rhombohedral molybdenum(IV) sulfide, +1.5% equibiaxial strain in (0001)
functional: PBE+D3(BJ)
length of lattice vector a: 3.199 Å
lattice constant c: 17.82 Å
mass per unit volume: 5.049 g cm⁻³
average nearest-neighbor distance: 2.409 Å
shortest Mo–neighbor distance in the first coordination shell: 2.409 Å
distance from Mo to its farthest first-shell neighbor: 2.410 Å
expt.: unstrained MoS2 (3R, R3m): density = 5.0098 g/cm³ (single crystal); unstrained MoS2 (rhombohedral, R3m): a = 3.16, c = 18.45 Å

β-platinum(IV) oxide (Pnnm, No. 58), +2.4% equibiaxial strain in (001)
functional: GGA-PBE
length of lattice vector a: 4.655 Å
b: 4.705 Å
lattice constant c: 3.131 Å
mass per unit volume: 11.00 g cm⁻³
average nearest-neighbor distance: 2.042 Å
shortest Pt–neighbor distance in the first coordination shell: 2.042 Å
expt.: PtO2 (Pnnm): a = 4.484, b = 4.539, c = 3.136 Å (experimental value quoted from Range et al. 1987, on the paper's own axes); unstrained PtO2 (P-3m1): density = 10.2 g/cm³

H₂NiO₂ (P3̄m1, No. 164), -0.75% equibiaxial strain in (0001)
functional: rev-vdW-DF2
length of lattice vector a: 3.119 Å
lattice constant c: 4.475 Å
mass per unit volume: 4.083 g cm⁻³
average nearest-neighbor distance: 1.196 Å
shortest Ni–neighbor distance in the first coordination shell: 2.063 Å
distance from Ni to its farthest first-shell neighbor: 2.063 Å
expt.: unstrained H2NiO2 (β, P-3m1): a = 3.12, c = 4.6 Å, density = 3.946 g/cm³

CuCr2S4 (Fd-3m), at 1.5 GPa
functional: GGA-PBEsol
length of lattice vector a: 9.654 Å
mass per unit volume: 4.367 g cm⁻³
average nearest-neighbor distance: 2.252 Å
average of the 6 shortest interatomic distances from the Cr site: 2.344 Å
expt.: CuCr2S4 (spinel, Fd-3m) at ambient pressure: a = 9.82 Å

LuLaIr₆B₄ (P6/mmm, No. 191), uniaxial strain ε = -1.5% along [0001]
functional: GGA-PBE
length of lattice vector a: 5.500 Å
lattice constant c: 6.279 Å
mass per unit volume: 15.25 g cm⁻³
average nearest-neighbor distance: 2.371 Å
shortest B–neighbor distance in the first coordination shell: 2.206 Å
distance from B to its farthest first-shell neighbor: 2.259 Å

B₂NP (Cmm2, No. 35), P = 3 GPa
functional: PBE+D3(BJ)
length of lattice vector a: 2.812 Å
b: 6.581 Å
lattice constant c: 5.007 Å
mass per unit volume: 2.387 g cm⁻³
average nearest-neighbor distance: 1.553 Å
shortest P–neighbor distance in the first coordination shell: 1.768 Å

ordered Sn₀.₅Si₀.₅O₂ (Cmmm, No. 65), +1% equibiaxial strain in (010)
functional: GGA-PBE
length of lattice vector a: 6.393 Å
b: 6.489 Å
lattice constant c: 3.007 Å
mass per unit volume: 5.612 g cm⁻³
average nearest-neighbor distance: 1.874 Å
shortest Si–neighbor distance in the first coordination shell: 1.804 Å

HfZrC2O8 (I-4m2)
functional: GGA-PBEsol
length of lattice vector a: 6.386 Å
lattice constant c: 5.438 Å
mass per unit volume: 6.316 g cm⁻³
average nearest-neighbor distance: 1.522 Å
shortest O–neighbor distance in the first coordination shell: 1.398 Å
distance from O to its farthest first-shell neighbor: 1.398 Å

In2GaN3 (Cm)
functional: GGA-PBEsol
length of lattice vector a: 12.61 Å
b: 3.404 Å
lattice constant c: 8.109 Å
mass per unit volume: 6.739 g cm⁻³
average nearest-neighbor distance: 2.032 Å
angle between the a and c axes of the conventional cell: 104.8 degrees

BVSi₂ (R3m, No. 160)
functional: GGA-PBE
length of lattice vector a: 3.011 Å
lattice constant c: 19.09 Å
mass per unit volume: 3.919 g cm⁻³
average nearest-neighbor distance: 2.227 Å
shortest B–neighbor distance in the first coordination shell: 2.097 Å
distance from B to its farthest first-shell neighbor: 2.151 Å

zero-dimensional perovskite Cs₄PbI₆
functional: GGA-PBE
length of lattice vector a: 14.92 Å
lattice constant c: 18.62 Å
mass per unit volume: 4.163 g cm⁻³
average nearest-neighbor distance: 3.521 Å
expt.: a = 14.558, c = 18.3 Å (powder X-ray diffraction)

δ-tungsten mononitride, +3% equibiaxial strain in (0001)
functional: GGA-PBEsol
length of lattice vector a: 2.933 Å
lattice constant c: 2.817 Å
mass per unit volume: 15.66 g cm⁻³
average nearest-neighbor distance: 2.202 Å
shortest W–neighbor distance in the first coordination shell: 2.202 Å
distance from W to its farthest first-shell neighbor: 2.202 Å
expt.: unstrained WN (hexagonal, P-6m2): density = 15940 kg/m³; unstrained WN (simple hexagonal, P-6m2): a = 2.893, c = 2.826 Å (298 K)